Calculated properties

crystal  symmetry  case  functional  remark  result  expt.
Ga3 In1 P2 Sb2  Cmm2  -  SG4  -  bulk elastic modulus 62 GPa  -
MoS$_2$ (molybdenum disulfide)  P4$_2$/mnm  -  PBEsol+DMFT  -  largest local d moment surviving at long times in the paramagnet 0.242 Bohr magnetons; max. d-shell μ$_{inst}$ 1.797 Bohr magnetons; m*/m$_{band}$ 1.206  -
HfN  P-62m  -  AM05  -  computed energy band gap 0.0 eV  HfN (Fm-3m): band gap = 0 eV (a metal, no gap)
Ag1 Au3 In2  P3m1  -  GGA-PBEsol  -  heat of formation 0.0 eV atom⁻¹  -
Ni1 O6 S1 Sr1  P312  (0001) biaxial strain, ε = -0.5%  LAK  -  computed E$_g$ (direct) 1.881 eV  -
Co1 Mn2 Si1  I4/mmm  -  MGGAC  doubtful  magnetic moment 0.8 μB per atom  -
Ag4 Ga3 In1 Sr2  P$\bar{4}$m2  -  vdW-DF2  -  density of states within about 0.2 eV of the Fermi energy 0.493 states/eV per atom  -
Nb1 Pt1 S8 Sn2  P2/m  -  r2SCAN+D3(BJ)  -  heat of formation -0.7 eV atom⁻¹  -
Ni1 O4 Sr2  I4/mmm  FM state  HSE06 hybrid DFT  -  largest local spin magnetic moment μ$_{spin}$ 0.024 Bohr magnetons  -
Cd8 S3 Se4 Te1  P4/mmm  -  DFT-LDA  -  atomic volume 21 Å3/atom  -
Ba1 Pb2 Zn1  I4/mmm  ε_[110] = +1%, uniaxial  SOGGA11  -  computed energy band gap 0.0 eV  -
TiSn3S4Te4  C2  -  r2SCAN meta-GGA  -  density of states within about 0.4 eV of the Fermi energy 0.345 states/eV per atom  -
Cd9Li  Pmmm  -  PET-MAD-S 1.6 (machine-learned potential)  -  Hill shear modulus 6.11 GPa; aggregate Young's modulus Y (VRH) 17.62 GPa; VRH Poisson's ratio 0.442; aggregate compressional wave velocity V$_P$ 2.679 km/s; transverse wave speed c$_T$ in a polycrystalline solid 0.867 km/s; Debye temperature from elastic wave velocities 106.8 K  -
Cu1 In1 Sb1 Se4  Imma  -  GGA-PBEsol  -  bulk elastic modulus 66 GPa  -
Mo1 Pt2 Se5 Te1  Cm  -  r2SCAN meta-GGA  doubtful: it relaxed to a cell whose proportions differ from the given one's by over 8%  bulk elastic modulus 27 GPa  -
Co2 Fe5 Ni1  R3m  -  MEAM (force field)  without LO-TO splitting  highest optical phonon frequency at Γ 296 cm^-1  -